DFT results

Q: What does GGA-PBEsol give for B27 TiSi (+1% uniaxial strain along [010], other dimensions held) (remark: without LO-TO splitting)?
A: The maximum zone-center phonon frequency (no LO-TO splitting) is 454 cm-1.

Task: estimate the GGA-PBEsol result for matlockite-type BaFI (P4/nmm) (remark: without LO-TO splitting).
Answer: maximum zone-center phonon frequency (no LO-TO splitting) 244 cm-1

Task: estimate the GGA-PBE result for InAl2P2N (P3m1) (remark: without LO-TO splitting).
Answer: maximum zone-center phonon frequency (no LO-TO splitting) 516 cm-1

Task: estimate the PET-OMat-S (machine-learned potential) result for rutile VO2 (P42/mnm) (remark: doubtful: it relaxed to a cell whose proportions differ from the given one's by over 8%; without LO-TO splitting).
Answer: maximum zone-center phonon frequency (no LO-TO splitting) 767 cm-1
Experiment gives VO2 (low-temperature phase, P21/c) a highest zone-centre phonon of 710 cm⁻¹ (infrared-active, E perpendicular to a_m, infrared spectroscopy).

Q: What does MACE-MPA-0+D3(BJ) (machine-learned potential) give for monoclinic CuAsBr4 (C2/m) (at 1.5 GPa) (remark: without LO-TO splitting)?
A: The maximum zone-center phonon frequency (no LO-TO splitting) is 224 cm-1.

Q: What does PET-MAD-S 1.6 (machine-learned potential) give for hexagonal Ta2Nb3N5 (P-6m2) (remark: without LO-TO splitting)?
A: The maximum zone-center phonon frequency (no LO-TO splitting) is 806 cm-1.

Task: estimate the r2SCAN+D4 result for CdHg3Te4 (P-4m2) (remark: without LO-TO splitting).
Answer: maximum zone-center phonon frequency (no LO-TO splitting) 146 cm-1

Q: What does GGA-PBEsol give for tetrataenite (NiFe) (remark: without LO-TO splitting)?
A: The maximum zone-center phonon frequency (no LO-TO splitting) is 300 cm-1.

Q: What does GFN1-xTB (tight binding) give for tetragonal ZrTi3S8 (P-4m2) (remark: doubtful: it relaxed to a cell whose proportions differ from the given one's by over 8%; without LO-TO splitting)?
A: The maximum zone-center phonon frequency (no LO-TO splitting) is 474 cm-1.

Q: What does PBEsol+D3 give for zinc-blende InP (F-43m) (remark: without LO-TO splitting)?
A: The maximum zone-center phonon frequency (no LO-TO splitting) is 305 cm-1.
As measured, it has a highest zone-centre phonon of 302 cm⁻¹ (zinc blende, confocal micro-Raman).

Q: What does PET-OMat-S (machine-learned potential) give for hexagonal Ru6Ge2Si (P-6) (remark: without LO-TO splitting)?
A: The maximum zone-center phonon frequency (no LO-TO splitting) is 402 cm-1.

Q: What does r²SCAN give for CsCl-type ThBi (remark: without LO-TO splitting)?
A: The maximum zone-center phonon frequency (no LO-TO splitting) is 96 cm-1.

Q: What does GGA-PBE give for PbSnSeTe (R3m) (remark: without LO-TO splitting)?
A: The maximum zone-center phonon frequency (no LO-TO splitting) is 118 cm-1.

Q: What does GGA-PBEsol give for a 2D slab of ZrPI (+3% biaxial strain in its plane) (remark: without LO-TO splitting)?
A: The maximum zone-center phonon frequency (no LO-TO splitting) is 296 cm-1.

Q: What does PET-OMat-S (machine-learned potential) give for a 2D slab of Pb2SSe (remark: without LO-TO splitting)?
A: The maximum zone-center phonon frequency (no LO-TO splitting) is 236 cm-1.

Q: What does LDA give for rhombohedral CdZnTe2 (R3m) (-0.75% biaxial strain in the (0001) plane) (remark: without LO-TO splitting)?
A: The maximum zone-center phonon frequency (no LO-TO splitting) is 183 cm-1.